Calculated properties

Formula & Symmetry & Case & Functional & Remark & Result & expt. \\
\hline
LaZr3Si4 & Pm & -2.25% biaxial strain in the (001) plane & r2SCAN meta-GGA & - & lattice parameter a 5.388 Å; lattice parameter b 3.731 Å; unit cell dimension c 7.628 Å; crystal density 5.686 g/cm3; mean nearest-neighbor separation 2.607 Å; shortest center-to-vertex distance in the Si coordination polyhedron 2.425 Å & - \\
In$_{5}$AlP$_{6}$ & Pm & - & DFT (PBE) & - & CBM effective mass 0.07 mₑ & - \\
CdZnSSe & P3m1 & pressure: 4 GPa & DFT (PBE) & - & lattice parameter a 4.009 Å; unit cell dimension c 13.36 Å; crystal density 5.155 g/cm3; mean nearest-neighbor separation 2.423 Å; shortest center-to-vertex distance in the Zn coordination polyhedron 2.314 Å; maximum first-shell bond length around zinc 2.450 Å & - \\
Ga$_{2}$B$_{4}$N$_{3}$P$_{3}$ & Cm & - & PBE+D4 & doubtful: it includes the strain energy of another functional's geometry & formation energy from the elements -0.3 eV per atom & - \\
Sr$_{2}$RuNbO$_{6}$ & I4/m & -3% (001) biaxial strain & DFT (PBE) & - & lattice parameter a 5.476 Å; unit cell dimension c 8.241 Å; crystal density 6.253 g/cm3; mean nearest-neighbor separation 2.103 Å; shortest center-to-vertex distance in the Nb coordination polyhedron 1.954 Å; maximum first-shell bond length around niobium 2.039 Å & - \\
Cu$_{3}$S$_{2}$Se & P-6m2 & under uniaxial strain of -1.2% in the [0001] direction & DFT (PBEsol) & - & lattice parameter a 3.801 Å; unit cell dimension c 16.36 Å; crystal density 5.415 g/cm3; mean nearest-neighbor separation 2.234 Å; shortest center-to-vertex distance in the S coordination polyhedron 2.195 Å; maximum first-shell bond length around sulfur 2.294 Å & - \\
La$_{2}$VMoN$_{4}$ & P-6m2 & +1% (0001) biaxial strain & DFT (PBEsol) & - & lattice strain Δd/d$_{0}$ of the (0001) planes -0.763 % & - \\
Mn$_{2}$SSe & P-6m2 & pressure: 15 GPa & DFT (PBE) & - & net spin moment 0.0 μB per atom & - \\
ZrSn$_{3}$S$_{8}$ & R-3m & - & DFT (PBE) & - & formation energy from the elements -0.6 eV per atom & - \\
CLYC (Cs$_{2}$LiYCl$_{6}$) & - & - & DFT-LDA & - & CBM effective mass 1.20 mₑ & - \\
Y$_{2}$GaIn$_{2}$As & Amm2 & - & PET-MAD-S 1.6 (machine-learned potential) & - & volume per atom 23 Å^3/atom & - \\
Ga$_{3}$AlB$_{2}$N$_{6}$ & Amm2 & - & DFT-LDA & doubtful & harmonic mean of the directional hole effective masses 0.594 mₑ & - \\
Tl$_{2}$LiInCl$_{6}$ & P-3m1 & under uniaxial strain of -2% in the [0001] direction & DFT (PBEsol) & - & calculated direct gap E$_{g}$,dir 3.351 eV & - \\
Cs$_{2}$SnI$_{6}$ double perovskite & - & under uniaxial strain of -1% in the [111] direction & WC & - & volume per atom 41 Å^3/atom & unstrained Cs2SnI6 (Fm-3m): volume = 43.67 Å³/atom (293 K, diffraction) \\
Na$_{3}$TaNb$_{2}$O$_{9}$ & P-3m1 & - & HSE06@PBE & - & calculated electronic band gap 3.7 eV & - \\
Sr$_{10}$As$_{5}$ClBr$_{4}$ & R-3m & - & PET-OMat-S (machine-learned potential) & - & volume per atom 34 Å^3/atom & - \\